Simulation summary

## chalcopyrite CuAlSe2 (space group I-42d)
HSE06 results
calculated E_g^dir: 2.33 eV
calculated energy gap including spin-orbit interaction: 2.28 eV
experimental value: band gap = 2.7 eV (chalcopyrite, direct), band gap = 2.67 eV (295 K)

## HfZr2N3 (space group P-3m1), (10-12) surface
the study of adsorption in HSE06 (starting from r2SCAN's structures) results
HSE06 ΔE_ads(O): -1.054 eV